ordered Sr0.5Ca0.5O (R-3m) | HSE06 | theoretical energy gap: 4.95 eV
MoCoB4 (P-6m2) | r²SCAN, quasi-harmonic to first order | direction-averaged linear expansion coefficient α_L(300 K) computed with the r2SCAN functional: 5.1 ppm/°C | mean linear CTE (300–1000 K, r2SCAN): 7.0 ppm/°C | r2SCAN-calculated mean Grüneisen constant at room temperature: 1.29 | thermal pressure coefficient αK_T at room temperature calculated with r²SCAN: 4.11 MPa/K
Cs3BN2 (P2_1/c) | r²SCAN+rVV10 | formation enthalpy: -0.58 eV per atom
HgAlS2 (P21/c) | r²SCAN+rVV10 | theoretical min. direct gap: 2.64 eV
BaTh2Se6 (Immm) | r²SCAN+rVV10, from the Fermi surface | average plasma frequency: 3.87 eV
BN (R3m) | HSE06 | formation enthalpy: -1.33 eV per atom; vs observed: BN (hexagonal, P63/mmc): formation enthalpy -252.5 kJ/mol (298 K)
K5Ti3O6F5 (P2_1/m) | a symmetry test for polarity (on r²SCAN+rVV10's structure) | intrinsic ferroelectric switching field E_sw: 0.0 MV/cm
AlB2-type HoB2 | derived from VASP (r²SCAN) and from harmonic phonons (PBEsol) | volumetric heat capacity at 298 K (PBEsol, harmonic approximation): 2.50 MJ/(m³·K)
fluorite-type PtIn2 | r²SCAN, for the best-conducting or the mean polarisation (remark: above a zero of ε1 at 2.61 eV that is too damped to count) | lowest plasmon energy ħω_p (highest-conductivity or averaged polarization): 12.91 eV
ScTeCl (Pmmn) | r²SCAN+D4 (remark: without LO-TO splitting) | top zone-centre optical mode: 296 1/cm
PdTeSe (P-3m1) | r²SCAN+rVV10 | spectrally averaged (700–1350 nm) volume-normalised absorption of a small nanosphere in water: 3.2 μm² per μm³ | spectrally averaged (400–700 nm) volume-normalised absorption of a small nanosphere in water: 13.5 μm² per μm³
TlScS2 (P63/mmc) | r2SCAN | high-frequency dielectric constant ε_∞: 7.90 | lowest optic-mode frequency ω_opt,min: 33 1/cm | highest zone-centre phonon wavenumber with the longitudinal-optical (LO) correction: 367 1/cm | greatest of the three principal refractive indices: 2.91 | largest principal component of the Born dynamical charge on scandium: 4.40 e
LiMgCoAl3 (P3m1) | r2SCAN | formation enthalpy: -0.09 eV per atom
GaOF (Pnma) | r2SCAN | r2SCAN starting-point direct band gap: 3.85 eV
LaPt2CdIn (I-4m2) | r2SCAN | ρ_calc: 11.26 g/cc | decomposition energy ΔE_d (compound minus competing phases): 18 meV atom⁻¹ | cohesive energy (E_coh): 4.60 eV per atom | DOS at the Fermi level: 0.56 per eV per atom
MgRh6P4 (P-6m2), spin polarization neglected | r2SCAN | cell volume per atom: 13.7 Å³ per atom; vs observed: MgRh6P4 (P-6m2): volume 13.69 Å³/atom (diffraction)
BaPdAl (P4/nmm) | PBEsol | ρ_calc: 5.64 g/cc | DOS at the Fermi level: 0.63 per eV per atom
ScSbF6 (R-3) | r2SCAN | ρ_calc: 3.45 g/cc | cohesive energy (E_coh): 4.75 eV per atom
NaZn2ScS4 (Pmn2_1) | r2SCAN | ρ_calc: 2.98 g/cc | decomposition energy ΔE_d (compound minus competing phases): 167 meV atom⁻¹ | cohesive energy (E_coh): 3.82 eV per atom
LiCaSn4 (P4/mmm) | r²SCAN, for the best-conducting or the mean polarisation | lowest plasmon energy ħω_p (highest-conductivity or averaged polarization): 13.85 eV
Rb2O2 (Immm) | r2SCAN | r2SCAN-calculated ε_inf: 2.59
Na2GaAlSi2O8 (P-4) | r2SCAN | formation enthalpy: -2.72 eV per atom
YbNiAl4 (Cmcm) | phonons alone in PBEsol, at 300 K | electron mean free path at room temperature: 17.1 nm
Cs3TlBr4 (Pmmm) | r²SCAN+rVV10 | formation enthalpy: -1.77 eV per atom
KBr2 (C2/m) | HSE06 | theoretical energy gap: 3.10 eV
NbTeCl (R3m), gap: HSE06, wavelength: 589, thickness: 500 | an independent-particle absorption spectrum (r²SCAN+rVV10, shifted to HSE06's gap) | theoretical absorption onset relative to the band gap: 0.57 eV | optical constant n at 589 nm: 4.82 | birefringence Δn at 589 nm: 2.429
Y3RhSi3 (C2/m) | r²SCAN+rVV10 | net spin moment: 0.00 μB per atom
TlSn2Se2Cl (Pmn2_1) | optB86b-vdW | cell volume per atom: 28.5 Å³ per atom
K2SrCu (P-3m1) | r2SCAN | bulk resistivity at room temperature: 7.1 micro-ohm cm
KBBr4 (Pnna) | r2SCAN | net spin moment: 0.00 μB per atom
ScMgZr2 (P4mm) | r2SCAN | net spin moment: 0.00 μB per atom
Nb3GeC (Cmcm) | r2SCAN | net spin moment: 0.00 μB per atom